First-principles data

compound, space group, system, theory, result, experimental value
ordered Ge0.125Si0.875, #38, under 4.5 GPa, GGA-PBEsol, lattice constant a 3.806 Å; lattice constant b 7.609 Å; lattice constant c 10.75 Å; density 2.872 g/cm³; mean distance to the nearest neighbour 2.322 Å; shortest distance from Si to its first shell of neighbours 2.314 Å, -
Ni3Mo2P, #194, -, GGA-PBE, lattice constant a 4.749 Å; lattice constant c 7.386 Å, "a = 4.688, c = 7.601 Å (MgZn2 type, X-ray diffraction)"
wurtzite GaP, P63mc, -1.5% biaxial strain in the (0001) plane, r²SCAN, lattice constant a 3.784 Å; lattice constant c 6.371 Å; density 4.232 g/cm³; mean distance to the nearest neighbour 2.335 Å; shortest distance from Ga to its first shell of neighbours 2.335 Å; longest distance from Ga to its first shell of neighbours 2.363 Å, "GaP (P63mc): a = 3.842, c = 6.335 Å (nanostructure, synchrotron X-ray diffraction); unstrained GaP (cubic -43m, F-43m): density = 4.13 g/cm³"
GeTiCSn, #25, -0.5% equibiaxial strain in (001), GGA-PBE, lattice constant a 3.441 Å; lattice constant b 3.470 Å; lattice constant c 6.560 Å; density 5.325 g/cm³; mean distance to the nearest neighbour 2.222 Å; shortest distance from C to its first shell of neighbours 2.020 Å, -